Calculated properties

In experiments on unstrained AgAlS2 (chalcopyrite, I-42d), the band gap is 3.13 eV. At the B3PW91 level, AgAlS2 (P3m1) (+0.5% uniaxial strain along [11-20]) shows a theoretical minimum vertical band gap of 3.217 eV. According to GW (G0W0 from HSE06), NaGaCl3Br (Cm) (-3.6% uniaxial strain along [010]) has a theoretical minimum vertical band gap of 7.192 eV. At the QSGW level, Li2HfF6 (P-31m) (at 3 GPa) (remark: doubtful: the step to a band edge, which was taken from another method's bands, may not hold here) shows a theoretical minimum vertical band gap of 13.97 eV. At the DFT (PBEsol) level, K3Rb2AuO2Te (P-4m2) shows a theoretical minimum vertical band gap of 1.458 eV. According to r2SCANh, Cu3POSe3 (Cm) has a theoretical minimum vertical band gap of 1.384 eV. At the PBEsol0 level, RbCaSbI6 (P312) shows a theoretical minimum vertical band gap of 3.945 eV. Measurements on unstrained MgSiO3 (enstatite, Pbca) find a band gap of 8.8 eV (300 K, normal-incidence specular reflectance). At the HSE06 hybrid DFT level, post-perovskite MgSiO3 (+2.4% uniaxial strain parallel to [100]) shows a theoretical minimum vertical band gap of 6.733 eV, a strain energy of 8.285 meV/atom and a uniaxial stress (tension positive) of 13.73 GPa. At the HSE06 hybrid DFT level, C4H8N2S2 (C2/c) shows a theoretical minimum vertical band gap of 5.173 eV. According to TASK, Zn5SeTe4 (Cm) (+1% uniaxial strain parallel to [001]) has a theoretical minimum vertical band gap of 2.402 eV. When unstrained SrAl2O4 (P21) is measured, the band gap is 6.5 eV. According to revM11, SrAl2O4 (P21) (-1% biaxial strain in the (010) plane) has a theoretical minimum vertical band gap of 11.62 eV and a median photon energy of the optical transitions of 19.34 eV. At the r2SCAN meta-GGA level, RbBaRhF6 (F-43m) shows a theoretical minimum vertical band gap of 2.712 eV. According to HSE06 hybrid DFT, an atomically thin sheet of CdSn5O6 has a theoretical minimum vertical band gap of 2.287 eV. At the HSE06 hybrid DFT level, LaInHgTe3 (Cmcm) shows a theoretical minimum vertical band gap of 1.566 eV. At the CAM-B3LYP level, Sc2S2Se (R-3m) shows a theoretical minimum vertical band gap of 6.133 eV. According to r2SCAN+D4, ZnN6 (C2) has a theoretical minimum vertical band gap of 3.897 eV. At the r2SCAN0 level, KAgO2 (Cmcm) shows a theoretical minimum vertical band gap of 3.963 eV. According to HSE06 hybrid DFT, Sr2CuO2I (R-3m) has a theoretical minimum vertical band gap of 4.152 eV. According to HSE06+D3, AsNS2F6 (C2/m) (at 2 GPa) has a theoretical minimum vertical band gap of 3.396 eV. At the optB88-vdW level, Ge6H18F2N2Pd (C2/m) shows a theoretical minimum vertical band gap of 2.223 eV. According to DSH, C6H3I3 (P2_12_12_1) (at 1.5 GPa) has a theoretical minimum vertical band gap of 4.743 eV. According to PBEsol+D3(BJ), C20H14S2 (P2_1/c) (at 1 GPa) has a theoretical minimum vertical band gap of 1.090 eV. At the DSH level, C18H10Cl2O2Te2 (P2_1/c) shows a theoretical minimum vertical band gap of 2.570 eV. At the ωB97X level, FeGa3 (P42/mnm) (+1.5% uniaxial strain along [100]) shows a theoretical minimum vertical band gap of 5.428 eV. At the HSE06 hybrid DFT level, SnGaSiN3 (Cc) shows a theoretical minimum vertical band gap of 2.917 eV and a median photon energy of the optical transitions of 6.433 eV.